Q: What does r²SCAN give for SnRhZrLi (No. 216)?
A: The conduction-band effective mass is 2.62 m0.

Q: What does G0W0+BSE give for MgCN2 (magnesium cyanamide) (No. 166) ((0001)-plane biaxial strain: -1%)?
A: The exciton binding energy (lowest direct state) is 1.596 eV and the index of refraction at 589 nm (excitons included) is 1.833.

Task: estimate the PET-MAD-S 1.6 (machine-learned potential) result for CaCuO2 (P4/mmm) (+1.5% uniaxial strain along [110], other dimensions held).
Answer: strain energy per atom 2.925 meV atom⁻¹ and uniaxial stress (+ tensile, − compressive) 5.350 GPa

Q: What does r²SCAN give for Mg2Mn5STe6 (R3m) (remark: not the ground state)?
A: The hole conductivity effective mass (directional harmonic mean) is 0.359 m0 and the maximum site-projected spin moment is 4.627 Bohr magnetons.

Q: What does PET-MAD-S 1.6 (machine-learned potential) give for InAg2Ca (No. 225) (at p = 1.5 GPa) (remark: without LO-TO splitting)?
A: The highest Γ-point phonon frequency is 206 cm⁻¹.

Q: What does PBEsol give for Au3Ag3H4F2 (No. 8)?
A: The calculated E_g is 0.32 eV.

Q: What does MACE-MPA-0 (machine-learned potential) give for CdSnS2 (No. 166)?
A: The lowest optical phonon frequency at Γ (imaginary shown as negative) is 66.53 cm⁻¹.

When NaO (P-62m) is measured, the volume is 12.40 Å³/atom (diffraction).
Q: What does LDA give for NaO (P63/mmc)?
A: The volume is 11.6 Å3/atom.

Q: What does r²SCAN give for Ba2Ca4Sr3Mg3 (C2/m)?
A: The ΔH_f is -0.01 eV atom⁻¹.

Q: What does r2SCAN+SOC give for Pd3PtW2 (No. 25)?
A: The ΔH_f is -0.12 eV atom⁻¹.

Q: What does HSE06 give for AcLiPH (No. 129)?
A: The ΔH_f is -1.08 eV atom⁻¹.

Q: What does MACE-MPA-0 (machine-learned potential) give for ZrCo2P2 (P-3m1)?
A: The Voigt–Reuss–Hill shear modulus is 74.32 GPa, the Hill-averaged Young's modulus is 191.6 GPa, the C11 is 227.6 GPa, the C12 is 112.6 GPa, the C13 is 104.0 GPa and the C33 is 270.2 GPa.

Q: What does PBEsol+U give for MnTiF6 (manganese hexafluorotitanate) (No. 225) ([111] axis strained uniaxially by -1%)?
A: The maximum site-projected spin moment is 4.247 Bohr magnetons, the strain energy per atom is 0.111 meV atom⁻¹ and the uniaxial stress (+ tensile, − compressive) is -0.210 GPa.

Task: estimate the LDA result for Ti4Co3Cu (Pmmm).
Answer: DOS within ~0.2 eV of E_F 1.204 states/eV per atom and maximum site-projected spin moment 0.000 Bohr magnetons

Task: estimate the PET-MAD-S 1.6 (machine-learned potential) result for In2Pd (No. 140).
Answer: bulk modulus K 70 GPa

Q: What does HSE06 give for MgCd2Zn2Se5 (I-4m2) (remark: without LO-TO splitting)?
A: The highest Γ-point phonon frequency is 319 cm⁻¹.

Task: estimate the DD-r2SCANH result for NaICl2 (No. 194).
Answer: calculated min. direct gap 3.828 eV

Q: What does r²SCAN give for BaHg2 (Imma) (on the lattice of BaIn2) (remark: doubtful)?
A: The DOS within ~0.2 eV of E_F is 0.709 states/eV per atom.

Q: What does r²SCAN give for Pb3GeSe4 (No. 166) (remark: doubtful)?
A: The conduction-band effective mass is 0.15 m0.

Q: What does HSE06 give for Mg2Si2PSb2As (C2)?
A: The conduction-band effective mass is 0.22 m0.

Task: estimate the MACE-MPA-0+D3(BJ) (machine-learned potential) result for Al4CSO3 (No. 36).
Answer: Voigt–Reuss–Hill shear modulus 57.83 GPa, Hill-averaged Young's modulus 150.2 GPa, Γ-point frequency of the computational cell's topmost phonon branch 786.5 cm⁻¹, E_mix (ref. Al4CO4 and Al4CS4, both Cmc21) -28.82 meV atom⁻¹, Poisson's ratio ν_H in the Hill approximation 0.298 and speed of sound (longitudinal, polycrystalline) 8.511 km/s

Q: What does PBEsol give for V6IrNi (Pm-3)?
A: The electron-phonon resistivity at 300 K is 64.7 micro-ohm cm.

Q: What does MACE-MPA-0 (machine-learned potential) give for PbCsSbBr6 (No. 149)?
A: The C44 is 2.66 GPa, the Poisson's ratio ν_H in the Hill approximation is 0.355, the speed of sound (longitudinal, polycrystalline) is 1.720 km/s, the transverse wave speed c_T in a polycrystalline solid is 0.815 km/s and the Debye temperature derived from elastic moduli is 75.56 K.

Q: What does r²SCAN give for Hg3PClI2 (Pm)?
A: The mass per unit volume is 6.755 g/cm³, the average nearest-neighbour interatomic distance is 2.598 angstrom, the a-axis length is 6.867 angstrom, the cell length b is 4.528 angstrom, the c-axis length is 7.379 angstrom and the ∠(a, c) of the conventional cell is 98.97 deg.